Simulation summary

monoclinic Pb₂Ga₂Te₅ (Cm) by SevenNet-l3i5 (machine-learned potential) -> atomic volume 36.2 Å³ per atom
alpha-cadmium diphosphide by PET-OMat-S (machine-learned potential) -> atomic volume 24.0 Å³ per atom; vs observed: volume 23.07 Å³/atom (diffraction)
rhombohedral InFe₃O₆ (R3) by PET-OMat-S (machine-learned potential) -> lowest zone-centre optic mode frequency (negative when imaginary) 137.4 1/cm
AgAl4 (P-6m2), +1% biaxial strain in the (11-20) plane by DFT (PBEsol) -> out-of-plane strain ε_⊥ for the (112̄0) orientation -1.538 %
SiGe (Pmna) by MS2 (remark: without LO-TO splitting) -> highest phonon wavenumber at q = 0 (without LO–TO splitting) 513 1/cm; vs observed: Si0.5Ge0.5 (diamond-type random alloy, Fd-3m): highest zone-centre phonon 490 cm⁻¹ (film, 300 K, Raman scattering)
GaAl2As3 (P3m1), +2.4% biaxial strain in the (0001) plane, other dimensions held by r2SCAN meta-GGA -> lowest zone-centre optic mode frequency (negative when imaginary) 65.73 1/cm
BiSBr, sheet by DFT (PBEsol) -> theoretical electronic band gap 1.65 eV
tetragonal Be₂Cd₃S₄Te (I4̄m2) by DFT (PBEsol) -> incompressibility 67 GPa
trigonal Cd₂In₂O₅ (P3̄m1) by PBE+D3(BJ) -> CBM effective mass 0.16 m_0
MgZn5O6 (R3), -3% biaxial strain in the (10-10) plane by DFT (PBEsol) -> lattice parameter c 15.16 Å, mass density 5.351 g/cm3, average distance from each atom to its closest neighbor 1.957 Å, shortest Mg nearest-neighbour distance 1.952 Å, maximum first-shell Mg–neighbour separation r_max 1.960 Å, out-of-plane strain ε_⊥ for the (101̄0) orientation 3.655 %
fluorite-type germanium(IV) oxide by DFT-LDA -> atomic volume 8.9 Å³ per atom; vs observed: GeO2 (P42/mnm): volume 9.22 Å³/atom (diffraction)
hexagonal YAgSi (P6̄2m) by PET-OMat-S (machine-learned potential) -> atomic volume 20.1 Å³ per atom